DD-r2SCANH gives Mg3Cd3STe5 [P3m1] a calculated widest band gap in the vicinity of the Fermi level of 1.914 eV and a calculated energy gap between occupied and unoccupied states of 1.914 eV.
GGA-PBEsol gives Zn-site In in BaZnSe2 [P4_2/m] (1-in-8 replacement) (remark: doubtful: the moment doesn't fit the electron count, so bands are partly filled on this k-mesh) a calculated widest band gap in the vicinity of the Fermi level of 1.458 eV and a calculated energy gap between occupied and unoccupied states of 0.000 eV.
HSE06+D3(BJ) predicts that Sb2STe2 [Cm] has a calculated widest band gap in the vicinity of the Fermi level of 0.205 eV and a calculated energy gap between occupied and unoccupied states of 0.205 eV.
HSE06 gives In-site Sn (site 1 of 7) in In7P5Sb2 [P1] (1-in-14 replacement) a calculated widest band gap in the vicinity of the Fermi level of 0.326 eV and a calculated energy gap between occupied and unoccupied states of 0.000 eV.
HSE06 gives Cs4AsI [R-3m] a calculated widest band gap in the vicinity of the Fermi level of 0.284 eV and a calculated energy gap between occupied and unoccupied states of 0.284 eV.
r2SCAN+rVV10 predicts that O-site Se (site 1 of 2) in chromium difluoride dioxide [P2_1/c] (1-in-16 replacement) (remark: doubtful: a label or description may not fit the structure that was computed) has a calculated widest band gap in the vicinity of the Fermi level of 1.166 eV and a calculated energy gap between occupied and unoccupied states of 1.166 eV.
r²SCAN gives Ga3Al3N5P [Cm] a calculated widest band gap in the vicinity of the Fermi level of 0.313 eV and a calculated energy gap between occupied and unoccupied states of 0.313 eV.
HSE06 gives Ge-site As (6-fold site) in Al6Ge5 [R-3c] (1-in-30 replacement) a calculated widest band gap in the vicinity of the Fermi level of 0.780 eV and a calculated energy gap between occupied and unoccupied states of 0.000 eV.
GGA-PBEsol predicts that Pt-site Ti in a sheet of platinum ditelluride (1-in-12 replacement) (remark: doubtful) has a calculated widest band gap in the vicinity of the Fermi level of 0.459 eV and a calculated energy gap between occupied and unoccupied states of 0.459 eV.
r²SCAN predicts that O-site Si (3-fold site) in monoclinic zirconium oxide [P2_1/c] (1-in-16 replacement) has a calculated widest band gap in the vicinity of the Fermi level of 1.961 eV and a calculated energy gap between occupied and unoccupied states of 1.142 eV. In experiments on undoped ZrO2 (monoclinic, P21/c), the band gap is 5.83 eV (direct).
HSE06 gives La4Ti3O12 [R-3] a calculated widest band gap in the vicinity of the Fermi level of 4.649 eV and a calculated energy gap between occupied and unoccupied states of 4.649 eV. In experiments on it, the band gap is 3.9 eV (powder, diffuse reflectance).
PBEsol+D3 gives a neutral K monovacancy in CsKNaP [P-3m1] (32-atom simulation cell) a calculated widest band gap in the vicinity of the Fermi level of 0.406 eV and a calculated energy gap between occupied and unoccupied states of 0.000 eV.
GGA-PBEsol predicts that a neutral In monovacancy in InGaP2 [P3m1] (36-atom simulation cell) (remark: doubtful) has a calculated widest band gap in the vicinity of the Fermi level of 0.550 eV. Measurements on undoped InGaP2 (phase not stated) find a band gap of 1.8 eV.
HSE06 gives Al-site Cd (4-fold site) in θ-aluminium oxide [C2/m] (1-in-16 replacement) (remark: doubtful: the cell isn't fully relaxed) a calculated widest band gap in the vicinity of the Fermi level of 4.594 eV, a calculated energy gap between occupied and unoccupied states of 1.201 eV, a M_tot per cell of 1 μB and a maximum local spin moment of 0.684 μB. In the lab, undoped Al2O3 (θ, C2/m) shows a band gap of 7.4 eV.
DD-r2SCANH gives S-site O in ZnPS3 [R-3] (1-in-24 replacement) a calculated widest band gap in the vicinity of the Fermi level of 3.647 eV and a calculated energy gap between occupied and unoccupied states of 3.647 eV. When undoped ZnPS3 (C2/m) is measured, the band gap is 3.5 eV.
TASK gives O1-NiO2 [P-3m1] a calculated widest band gap in the vicinity of the Fermi level of 1.280 eV and a calculated energy gap between occupied and unoccupied states of 1.280 eV.
PBEsol+D3(BJ) predicts that Si-site Bi in titanite-type CaAlSiO4F (1-in-4 replacement) has a calculated widest band gap in the vicinity of the Fermi level of 2.678 eV and a calculated energy gap between occupied and unoccupied states of 0.232 eV.
HISS predicts that HgZnSn2Sb4 [I-4] has a calculated widest band gap in the vicinity of the Fermi level of 0.351 eV and a calculated energy gap between occupied and unoccupied states of 0.351 eV.
GGA-PBEsol predicts that Bi-site Pb (6-fold site) in ScBi3O6 [P2_1/c] (1-in-12 replacement) (remark: doubtful: the moment doesn't fit the electron count, so bands are partly filled on this k-mesh) has a calculated widest band gap in the vicinity of the Fermi level of 1.511 eV and a calculated energy gap between occupied and unoccupied states of 0.000 eV.
mBJ gives Pb2Sn2S3Se [P4mm] (remark: doubtful: the cells may differ in a second way, such as a distortion that only some of them made, so their differences needn't come from the stated change) a calculated widest band gap in the vicinity of the Fermi level of 0.337 eV.
GW (G0W0@r2SCAN) predicts that Bi-site Zn (site 3 of 4) in Bi4Ta2O11 [P-1] (1-in-8 replacement) has a calculated widest band gap in the vicinity of the Fermi level of 2.369 eV and a calculated energy gap between occupied and unoccupied states of 1.079 eV.
HSE06 predicts that W-site Hf in 2H-tungsten telluride [P6_3/mmc] (1-in-8 replacement) has a calculated widest band gap in the vicinity of the Fermi level of 0.210 eV and a calculated energy gap between occupied and unoccupied states of 0.038 eV. Experiment gives WTe2 (1T', 6-layer polytype) a band gap of 0.06 eV (quantum spin Hall monolayer on bilayer graphene/6H-SiC, ARPES).
r²SCAN gives a neutral Ti monovacancy in MgLu2TiO6 [P2_1/c] (40-atom simulation cell) a calculated widest band gap in the vicinity of the Fermi level of 2.866 eV and a calculated energy gap between occupied and unoccupied states of 0.360 eV.
HSE06 predicts that Sr-site W in distrontium stannate [Cmce] (1-in-8 replacement) has a calculated widest band gap in the vicinity of the Fermi level of 2.335 eV and a calculated energy gap between occupied and unoccupied states of 2.335 eV. In the lab, undoped Sr2SnO4 (Cmce) shows an optical gap of 4.6 eV (roughly, at an unstated temperature, by optical absorption).
DD-r2SCANH predicts that a neutral S monovacancy in Zn4SSe3 [P-43m] (32-atom simulation cell) has a calculated widest band gap in the vicinity of the Fermi level of 3.079 eV and a calculated energy gap between occupied and unoccupied states of 3.079 eV.
HSE06 predicts that Cd-site Zr in chalcopyrite cadmium silicon diarsenide (1-in-8 replacement) has a calculated widest band gap in the vicinity of the Fermi level of 0.655 eV, a calculated energy gap between occupied and unoccupied states of 0.386 eV, a M_tot per cell of 2 μB and a maximum local spin moment of 0.945 μB. When undoped CdSiAs2 (I-42d) is measured, the band gap is 1.52 eV.
DD-r2SCANH predicts that a neutral O monovacancy in FrAsTeO6 [P312] (27-atom simulation cell) has a calculated widest band gap in the vicinity of the Fermi level of 5.315 eV and a calculated energy gap between occupied and unoccupied states of 5.315 eV.
r2SCAN-L gives vanadium-site Ti in MgCuVO4 [Cmcm] (1-in-6 replacement) a calculated widest band gap in the vicinity of the Fermi level of 1.184 eV and a calculated energy gap between occupied and unoccupied states of 0.000 eV.
HSE12s gives a neutral Cl monovacancy in KVCl6 [F-43m] (32-atom simulation cell) (remark: doubtful) a calculated widest band gap in the vicinity of the Fermi level of 1.271 eV and a calculated energy gap between occupied and unoccupied states of 1.271 eV.
revPBE0 gives Hf2Sn2S5Se3 [Pm] a calculated widest band gap in the vicinity of the Fermi level of 1.972 eV and a calculated energy gap between occupied and unoccupied states of 1.972 eV.
PBE0 predicts that calcium sulphate [I4_1/a] has a calculated widest band gap in the vicinity of the Fermi level of 8.959 eV and a calculated energy gap between occupied and unoccupied states of 8.959 eV.
DD-RSH-CAM predicts that Rb2KVOF5 [I4mm] (remark: doubtful) has a calculated widest band gap in the vicinity of the Fermi level of 9.287 eV.